compound  space group  system  functional  result  experimental value
monoclinic intermetallic In6Sn  C2/m  biaxial ε_∥ = -1.5%, (001) plane  DFT (PBEsol)  lattice constant a 22.14 Å; lattice constant b 4.888 Å; lattice constant c 3.273 Å; density 7.586 g/cm³; mean distance to the nearest neighbour 3.155 Å; shortest distance from Sn to its first shell of neighbours 3.198 Å  -
cubic Rb2KFeF6  -  -  DFT (PBEsol)  lattice constant a 8.858 Å; density 3.630 g/cm³; mean distance to the nearest neighbour 2.236 Å  a = 8.869 Å (293 K, diffraction)
orthorhombic gallium indium arsenide GaIn2As3  Cmcm  at 3 GPa  DFT (PBEsol)  lattice constant a 4.105 Å; lattice constant b 25.26 Å; lattice constant c 5.532 Å; density 6.068 g/cm³; mean distance to the nearest neighbour 2.557 Å; shortest distance from In to its first shell of neighbours 2.653 Å  -
orthorhombic lithium magnesium nitride LiMgN  Pnma  -  DFT (PBEsol)  lattice constant a 7.150 Å; lattice constant b 3.480 Å; lattice constant c 4.990 Å; density 2.421 g/cm³; mean distance to the nearest neighbour 2.102 Å  a = 7.159, b = 3.507, c = 5.014 Å (powder, on the paper's own axes); LiMgN (antifluorite type): density 2.41 g/cm³
NiAs-type NiSe  -  -  DFT (PBEsol)  lattice constant a 3.650 Å; lattice constant c 5.105 Å; density 7.761 g/cm³; mean distance to the nearest neighbour 2.464 Å  a = 3.67 Å (NiAs type), density 7.2 g/cm³ (hexagonal, 298 K)
orthorhombic ordered Sn0.5Ge0.5  Pmma  +1.6% [100] uniaxial strain  DFT (PBEsol)  lattice constant a 4.370 Å; lattice constant b 4.319 Å; lattice constant c 6.108 Å; density 5.512 g/cm³; mean distance to the nearest neighbour 2.599 Å; shortest distance from Sn to its first shell of neighbours 2.648 Å  -
monoclinic magnesium zinc oxide MgZn5O6  Cm  biaxial ε_∥ = -1.5%, (001) plane  DFT (PBE)  lattice constant a 11.81 Å; lattice constant b 3.245 Å; lattice constant c 7.878 Å; density 5.074 g/cm³; mean distance to the nearest neighbour 1.988 Å; shortest distance from O to its first shell of neighbours 1.970 Å  -
monoclinic cobalt platinum nickel silicide CoPtNi2Si4  Pm  -2% [001] uniaxial strain  r2SCAN meta-GGA  lattice constant a 5.178 Å; lattice constant b 3.412 Å; lattice constant c 5.670 Å; density 8.020 g/cm³; mean distance to the nearest neighbour 2.289 Å; shortest distance from Ni to its first shell of neighbours 2.234 Å  -
tetragonal ZrOS  -  biaxial ε_∥ = -1%, (001) plane  DFT (PBE)  lattice constant a 3.575 Å; lattice constant c 6.443 Å; density 5.618 g/cm³; mean distance to the nearest neighbour 2.384 Å; shortest distance from O to its first shell of neighbours 2.191 Å; longest distance from O to its first shell of neighbours 2.191 Å  unstrained ZrOS (cubic, P213): density 4.87 g/cm³
monoclinic titanium tantalum niobium carbide TiTa3Nb2C3  Cm  biaxial ε_∥ = +1%, (001) plane  r2SCAN meta-GGA  lattice constant a 11.22 Å; lattice constant b 3.155 Å; lattice constant c 7.341 Å; density 10.73 g/cm³; mean distance to the nearest neighbour 2.167 Å; shortest distance from Ta to its first shell of neighbours 2.154 Å  -
BiSb3Se3Te3  R3m  -1.6% uniaxial strain along [100]  PBE+D3(BJ)  lattice constant a 4.132 Å; lattice constant c 58.47 Å; density 6.807 g/cm³; mean distance to the nearest neighbour 2.934 Å; shortest distance from Se to its first shell of neighbours 2.800 Å; longest distance from Se to its first shell of neighbours 3.071 Å  -
orthorhombic scandium cobalt silicide ScCoSi  Pnma  -0.75% [100] uniaxial strain  DFT (PBEsol)  lattice constant a 6.341 Å; lattice constant b 3.957 Å; lattice constant c 6.758 Å; density 5.170 g/cm³; mean distance to the nearest neighbour 2.425 Å; shortest distance from Sc to its first shell of neighbours 2.681 Å  ScCoSi (Pnma): a = 6.401 Å (powder, Guinier X-ray diffraction, on the paper's own axes)